Computed values

compound, symmetry, case, method, result, measured
Pd3TiCa2Sb4, P-4m2, -, r2SCAN meta-GGA, Ca 3d projected DOS at the Fermi level (states/eV per Ca atom) 0.13; Ti 3d projected DOS at the Fermi level (states/eV per Ti atom) 1.32; Pd 4d projected DOS at the Fermi level (states/eV per Pd atom) 0.11; Sb 5s projected DOS at the Fermi level (states/eV per Sb atom) 0.027; Sb 5p projected DOS at the Fermi level (states/eV per Sb atom) 0.15, -
Sn2GeTe3, Pm, -, r2SCAN+rVV10, mean net atomic charge of Sn from Bader analysis 0.67 e; mean net atomic charge of Ge from Bader analysis 0.42 e; mean net atomic charge of Te from Bader analysis -0.59 e, -
Sc6RhCu5, Cmmm, -, r2SCAN meta-GGA, plasma frequency 4.50 eV; root-mean-square Fermi velocity 4.39 ×10⁵ m/s; bulk resistivity × electron mean free path 11.3 ×10⁻¹⁶ Ω m²; minimum unscreened plasma frequency 4.20 eV; maximum plasma frequency 4.91 eV; ρλ along the most favorable axis 9.78 ×10⁻¹⁶ Ω m², -
AlCa3N3, Cmce, -, r2SCAN shifted to the HSE06 gap, refractive index for 589 nm light polarised parallel to the a-axis 2.33; b-axis refractive index at 589 nm 2.32; refractive index for 589 nm light polarised parallel to the c-axis 2.29, -
ZrO2, Pnma, -, r2SCAN meta-GGA, V/N 11.4 Å^3/atom, ZrO2 (P21/c): volume = 11.74 Å³/atom (diffraction)
Mo2NbTi8, C2/m, -, r2SCAN meta-GGA, mean Bader basin volume V_Bader of Ti 13.7 Å³; mean Bader basin volume V_Bader of Nb 26.1 Å³; mean Bader basin volume V_Bader of Mo 25.1 Å³, -
U2MnK2Te6, C2/m, -, r2SCAN+rVV10, DOS at E_F with SOC 0.21 per eV per atom, -
C13H15ClMoO3, P-1, -, HSE06 hybrid DFT, computed band gap 3.26 eV, -
Re5Nd12C15, P-62m, -, r2SCAN meta-GGA, plasma frequency 1.20 eV; root-mean-square Fermi velocity 2.08 ×10⁵ m/s; bulk resistivity × electron mean free path 78.7 ×10⁻¹⁶ Ω m²; minimum unscreened plasma frequency 0.99 eV; maximum plasma frequency 1.53 eV; ρλ along the most favorable axis 53.2 ×10⁻¹⁶ Ω m², -
ZnCN2, R-3m, -, HSE06 hybrid DFT, computed direct band gap 4.76 eV; computed band gap with SOC 3.43 eV, ZnCN2 (I-42d): band gap = 4.32 eV (indirect gap)
Sn4Cs3Cl12, Im-3m, -, r2SCAN+rVV10, imaginary dielectric function ε_2 (interband only) at 3 eV 3.6; imaginary dielectric function ε_2 (interband only) at 5 eV 1.4, -
Pt4RhFe5, Pmmm, -, r2SCAN meta-GGA, E_form -0.30 eV atom⁻¹, -
Al2Mo2Hf, P4/mbm, -, r2SCAN meta-GGA, plasma frequency 2.20 eV; root-mean-square Fermi velocity 3.07 ×10⁵ m/s; bulk resistivity × electron mean free path 32.8 ×10⁻¹⁶ Ω m²; minimum unscreened plasma frequency 2.00 eV; maximum plasma frequency 2.55 eV; ρλ along the most favorable axis 23.1 ×10⁻¹⁶ Ω m², -
SnCaBa, P-62m, 119Sn Mössbauer resonance, r2SCAN meta-GGA, average Mössbauer isomer shift (IS) referenced to CaSnO3 or SnO2 1.82 mm/s, -
CoSnO3, R3c, -, r2SCAN+U shifted to the HSE06 gap, long-wavelength refractive index 2.04; electronic dielectric constant 4.15; index of refraction at 589 nm 2.10; long-wavelength Δn 0.052; birefringence at a wavelength of 589 nm 0.063; direct absorption onset at α = 1 μm⁻¹ 3.15 eV, -
AuAgLa, Pmma, -, r2SCAN meta-GGA, plasma frequency 4.19 eV; root-mean-square Fermi velocity 4.63 ×10⁵ m/s; bulk resistivity × electron mean free path 14.3 ×10⁻¹⁶ Ω m²; minimum unscreened plasma frequency 3.76 eV; maximum plasma frequency 4.59 eV; ρλ along the most favorable axis 11.4 ×10⁻¹⁶ Ω m², -